Simulation summary

- LiHfZrRh2CuSn2 (R3m), temperature: 300: r²SCAN+rVV10 lattice thermal conductivity along c at 300 K by the Boltzmann equation in r2SCAN 2.17 W/(m K)
- Ga2Te5 (C2/m), temperature: 300: r²SCAN+rVV10 lattice thermal conductivity along c at 300 K by the Boltzmann equation in r2SCAN 1.19 W/(m K)
- α-Si₃N₄ (P31c), temperature: 300: DFT (r2SCAN) lattice thermal conductivity along c at 300 K by the Boltzmann equation in r2SCAN 179.09 W/(m K); vs experiment: thermal conductivity = 59 W/(m K) (300 K)
- MgTe (Fm-3m), temperature: 300: r²SCAN+rVV10 lattice thermal conductivity along c at 300 K by the Boltzmann equation in r2SCAN 5.09 W/(m K)
- trigonal Co₂Al₄O₉ (P3̄c1), temperature: 300: DFT (r2SCAN) lattice thermal conductivity along c at 300 K by the Boltzmann equation in r2SCAN 27.97 W/(m K)
- chalcopyrite BeGeP₂, temperature: 300: DFT (r2SCAN) lattice thermal conductivity along c at 300 K by the Boltzmann equation in r2SCAN 69.93 W/(m K), rise in the lattice thermal conductivity in r2SCAN at 300 K with one isotope of each element 19.4 %
- CuAu-ordered CuAlSe₂, temperature: 300, grain: 20: r²SCAN+rVV10 lattice thermal conductivity along c at 300 K by the Boltzmann equation in r2SCAN 6.89 W/(m K)
- monoclinic Cs₃AlO₃ (P2₁/c), temperature: 300: DFT (r2SCAN) lattice thermal conductivity along c at 300 K by the Boltzmann equation in r2SCAN 0.60 W/(m K)
- cubic Ag₃TaTe₄ (P4̄3m), temperature: 300: DFT (r2SCAN) lattice thermal conductivity along c at 300 K by the Boltzmann equation in r2SCAN 2.31 W/(m K)
- orthorhombic ordered SnTe₀.₅S₀.₅ (Pmn2₁), temperature: 300: r²SCAN+rVV10 lattice thermal conductivity along c at 300 K by the Boltzmann equation in r2SCAN 1.04 W/(m K)
- cubic PtSiS (P2₁3), temperature: 300: r²SCAN+rVV10 lattice thermal conductivity along c at 300 K by the Boltzmann equation in r2SCAN 45.04 W/(m K)
- orthorhombic Al₅Sb₃Te₃ (Pmm2), temperature: 300: r²SCAN+rVV10 lattice thermal conductivity along c at 300 K by the Boltzmann equation in r2SCAN 6.91 W/(m K)
- tetragonal Ag₂CuTaTe₄ (P4̄2m), temperature: 300: DFT (r2SCAN) lattice thermal conductivity along c at 300 K by the Boltzmann equation in r2SCAN 3.20 W/(m K)
- OsBeGe (I4mm), temperature: 300: DFT (r2SCAN) lattice thermal conductivity along c at 300 K by the Boltzmann equation in r2SCAN 24.35 W/(m K), rise in the lattice thermal conductivity in r2SCAN at 300 K with one isotope of each element 13.9 %
- Sc2Ni2SnTe (P-4m2), temperature: 300: r²SCAN+rVV10 lattice thermal conductivity along c at 300 K by the Boltzmann equation in r2SCAN 11.65 W/(m K)
- Al2TeSe4 (I4/m), temperature: 300: r²SCAN+rVV10 lattice thermal conductivity along c at 300 K by the Boltzmann equation in r2SCAN 6.47 W/(m K)